{"formula": "RuGe", "sg": "Pm-3m", "xc": "DFT (PBEsol)", "remark": "without LO-TO splitting", "highest zone-center phonon frequency [cm-1]": 171}
{"formula": "AuSn3", "sg": "P4/mmm", "xc": "DFT (PBE)", "remark": "without LO-TO splitting", "highest zone-center phonon frequency [cm-1]": 146}
{"formula": "ZnHgSTe", "sg": "P3m1", "xc": "Stillinger-Weber (force field)", "lowest optical phonon at the zone centre (negative if imaginary) [cm⁻¹]": 66.01}
{"formula": "SnGeO4", "sg": "P321", "xc": "PBE0@PBE", "computed smallest direct gap [eV]": 4.762}
{"formula": "Hg3PAs", "sg": "P-6m2", "xc": "optB88-vdW", "density of states within about 0.2 eV of the Fermi level [states/eV per atom]": 0.335}
{"formula": "Co", "sg": "Fm-3m", "case": "ferromagnetic (001) sheets with alternating magnetization", "xc": "DFT (r2SCAN)", "net magnetic moment [μB/atom]": 0.00, "experimental value": "Co (close-packed cubic, Fm-3m): saturation moment per atom 1.7 μB"}
{"formula": "antifluorite Li2Te", "xc": "B3LYP", "computed band gap [eV]": 4.37}
{"formula": "HfLi8O6", "sg": "R-3", "case": "biaxially strained by +3.6% in the (0001) plane, cell otherwise fixed", "xc": "DFT (PBEsol)", "mean distance to the nearest neighbour [Å]": 1.989, "shortest distance from Li to its first shell of neighbours [Å]": 1.951, "longest distance from Li to its first shell of neighbours [Å]": 2.687}
{"formula": "CsHg4As3", "sg": "P4/mmm", "xc": "DFT (PBE)", "volume [Å³/atom]": 29.2}
{"formula": "WTeO6", "sg": "R-3", "xc": "DFT (PBEsol)", "computed band gap [eV]": 1.92}
{"formula": "Pt2CoFe", "sg": "Fm-3m", "xc": "DFT (PBEsol)", "remark": "not the ground state", "net magnetic moment [μB/atom]": 1.40}
{"formula": "Al2TaTi5C4", "sg": "P3m1", "xc": "DFT (PBEsol)", "computed band gap [eV]": 0.00}
{"formula": "NbZrN2", "sg": "P4/mmm", "case": "+1.5% axial strain along [100] at fixed cross-section", "xc": "DFT (PBE)", "density of states within about 0.2 eV of the Fermi level [states/eV per atom]": 0.473, "energy relative to the unstrained cell [meV/atom]": 3.409, "uniaxial stress, positive in tension [GPa]": 6.515}
{"formula": "AuCu3-type Tl3La", "xc": "DFT (PBE)", "remark": "doubtful", "density of states within about 0.2 eV of the Fermi level [states/eV per atom]": 0.515, "mean Fermi velocity [10⁵ m/s]": 5.788}
{"formula": "In6P3As2Sb", "sg": "P-4m2", "xc": "PET-OMAD-S (machine-learned potential)", "formation energy [eV/atom]": -0.16}
{"formula": "LaAu2Si2", "sg": "I4/mmm", "xc": "DFT (PBEsol)", "density of states within about 0.2 eV of the Fermi level [states/eV per atom]": 0.279}
{"formula": "cubic spinel In2CdO4", "case": "+1.5% biaxial strain parallel to (110)", "xc": "PET-OMat-S (machine-learned potential)", "energy relative to the unstrained cell [meV/atom]": 4.040, "mean in-plane stress, positive in tension [GPa]": 2.966}
{"formula": "Al3NiPt", "sg": "P3m1", "case": "under 12 GPa pressure", "xc": "TPSS", "volume [Å³/atom]": 13.9}
{"formula": "antifluorite Na2S", "sg": "Fm-3m", "case": "+1% biaxial strain in the (001) plane", "xc": "PBE+D3(BJ)", "volume [Å³/atom]": 22.5, "experimental value": "unstrained Na2S (Fm-3m): volume 23.39 Å³/atom (diffraction)"}
{"formula": "simple cubic Bi", "xc": "DFT (PBE)", "volume [Å³/atom]": 35.2, "experimental value": "Bi (R-3m): volume 35.38 Å³/atom (diffraction)"}
{"formula": "Ag3Al5", "sg": "Amm2", "case": "+1.5% uniaxial strain along [001]", "xc": "DFT (PBEsol)", "volume [Å³/atom]": 16.3}
{"formula": "Mg3Cd4SeTe6", "sg": "Cm", "xc": "DFT (PBEsol)", "volume [Å³/atom]": 32.9}
{"formula": "Si3C5", "case": "two-dimensional crystal, in-plane strain: +0.8%, biaxial", "xc": "DFT (PBEsol)", "energy relative to the unstrained cell [meV/atom]": 2.019, "mean in-plane stress, positive in tension [N/m]": 2.272}
{"formula": "Fe2CrHf", "sg": "P4/mmm", "xc": "DFT (r2SCAN)", "computed band gap [eV]": 0.00}
{"formula": "ZrW2", "sg": "Fd-3m", "case": "-3.6% biaxial strain in the (001) plane", "xc": "DFT (PBE)", "lowest optical phonon at the zone centre (negative if imaginary) [cm⁻¹]": 132.7}
{"formula": "ZrGeO4", "sg": "P-42_1m", "xc": "hybrid DFT (HSE06)", "computed smallest direct gap [eV]": 4.044}
{"formula": "Ge2N2O", "sg": "Cc", "case": "+1% uniaxial strain along [010]", "xc": "WC", "volume [Å³/atom]": 13.4, "experimental value": "unstrained Ge2N2O (Cmc21): volume 13.68 Å³/atom (diffraction)"}
{"formula": "Mg2CdZn5O8", "sg": "R3m", "case": "+1.5% biaxial strain in the (0001) plane, other dimensions held", "xc": "SevenNet-0 (machine-learned potential)", "energy relative to the unstrained cell [meV/atom]": 4.726, "mean in-plane stress, positive in tension [GPa]": 3.797}
{"formula": "Ca3GeS", "sg": "Imma", "case": "uniaxial strain ε = -4.5% along [010]", "xc": "DFT (LDA)", "volume [Å³/atom]": 26.4}
{"formula": "K2TaNbO6", "sg": "C2", "xc": "HSE06@PBE", "computed smallest direct gap [eV]": 5.905}
{"formula": "MoWTe4", "sg": "P-6m2", "xc": "rev-vdW-DF2", "volume [Å³/atom]": 25.4}
{"formula": "Cr2WSi6", "sg": "C222", "case": "+1% biaxial strain parallel to (001)", "xc": "DFT (PBEsol)", "energy relative to the unstrained cell [meV/atom]": 3.231, "mean in-plane stress, positive in tension [GPa]": 4.236}